D022 Al3V [I4/mmm, tetragonal]
functional: TPSS
remark: doubtful: it includes the strain energy of another functional's geometry
formation energy per atom: -0.30 eV/atom
experiment: formation enthalpy = -111 kJ/mol (at 298 K, by calorimetry)

HfN3Zr2 [I4/mmm, tetragonal]
functional: optB88-vdW
N(E) within ~0.2 eV of EF: 0.306 states/eV per atom

Al3NP2 [P3m1, trigonal]
functional: PET-OMAD-S (machine-learned potential)
formation energy per atom: -0.59 eV/atom

AsCu3S4 [I-42m, tetragonal]
functional: r²SCAN
remark: doubtful
N(E) within ~0.2 eV of EF: 0.065 states/eV per atom

BN [Fmm2, orthorhombic], -0.5% isotropic strain within the (010) plane
functional: HSE
theoretical Eg: 4.70 eV
experiment: unstrained BN (hexagonal, P63/mmc): band gap = 6.0 eV (direct)

OZn [F-43m, cubic], P = 15 GPa
functional: GLLB-SC
harmonic average of the effective mass of holes over crystal directions: 0.646 mₑ
experiment: OZn (P63mc) at ambient pressure: hole mass = 0.59 m_e (overall value)

AgPdSn2 [P-3m1, trigonal]
functional: r²SCAN
single-crystal elastic constant C13: 62.68 GPa
single-crystal elastic constant C33: 135.5 GPa
single-crystal elastic constant C44: 43.07 GPa
Drude plasma energy ħω_p averaged over directions: 7.020 eV
ħω_p,ab: 7.556 eV
free-carrier plasma energy in the c direction: 5.802 eV

BrClK2O6 [R3m, rhombohedral]
functional: LDA
remark: doubtful: it includes the strain energy of another functional's geometry
mixing energy relative to KO3Br and KO3Cl in the R3m structure: 9.624 meV/atom

MgO2Zn [R3m, rhombohedral], +1.5% isotropic strain within the (0001) plane
functional: GGA-PBEsol
Hill shear modulus: 43.60 GPa
Young's modulus (Voigt–Reuss–Hill average): 116.9 GPa
single-crystal elastic constant C11: 204.8 GPa
single-crystal elastic constant C12: 93.53 GPa
single-crystal elastic constant C13: 75.17 GPa

CuAu-ordered AlAs2Ga [P-4m2, tetragonal], +2.4% isotropic strain within the (110) plane
functional: GFN1-xTB (tight binding)
strain energy per atom: 6.211 meV/atom
half-trace of the in-plane stress tensor (compression negative): 1.750 GPa

hexagonal Na3Sb, -1% isotropic strain within the (0001) plane
functional: GGA-PBEsol
conduction-band effective mass: 0.07 mₑ

AlAs3GaIn [Imm2, orthorhombic]
functional: PET-OMAD-S (machine-learned potential)
formation energy per atom: -0.30 eV/atom

Al2GaPSb2 [Cm, monoclinic]
functional: GGA-PBEsol
K0: 62 GPa

MgO [Fm-3m]
functional: PBE+D4
harmonic average of the effective mass of holes over crystal directions: 0.855 mₑ

C2GeTa [R3m, rhombohedral]
functional: optB88-vdW
remark: doubtful: it includes the strain energy of another functional's geometry
formation energy per atom: 0.31 eV/atom

zinc-blende InP [F-43m]
functional: PBE+D3
mean atomic volume: 26.3 Å³/atom
experiment: volume = 25.27 Å³/atom (diffraction)

LiN2NaO6 [R-3, rhombohedral]
functional: r²SCAN
theoretical Eg: 3.54 eV

Ruddlesden-Popper O4Sr2Ti [I4/mmm, tetragonal], uniaxial [001] strain of -0.5%
functional: GGA-PBEsol
strain energy per atom: 0.262 meV/atom
axial stress under uniaxial loading (tensile positive): -1.056 GPa

CdMgSe2 [R-3m, rhombohedral]
functional: PET-OMAD-S (machine-learned potential)
single-crystal elastic constant C44: 35.13 GPa
VRH Poisson's ratio: 0.282
longitudinal wave velocity of the polycrystalline aggregate: 4.392 km/s
polycrystalline transverse sound velocity: 2.420 km/s
θD from elastic constants: 289.4 K

GaN2Y [P3m1, trigonal]
functional: PET-OMAD-S (machine-learned potential)
K0: 131 GPa

TiNi2Al [Fm-3m]
functional: EAM (force field)
mean atomic volume: 13.9 Å³/atom

calcite-type CO3Zn
functional: r²SCAN
mean atomic volume: 9.4 Å³/atom
experiment: volume = 9.39 Å³/atom (diffraction)

Al2TiW [P4/mmm, tetragonal], fixed TiCuAl2 cell
functional: r²SCAN
lowest Γ-point phonon frequency excluding acoustic modes (imaginary reported as negative): 166.4 1/cm

LaZn5 [P6/mmm, hexagonal]
functional: PET-OMAD-S (machine-learned potential)
formation energy per atom: -0.28 eV/atom
experiment: formation enthalpy = -188.4 kJ/mol (powder, 298 K, solution calorimetry in liquid tin)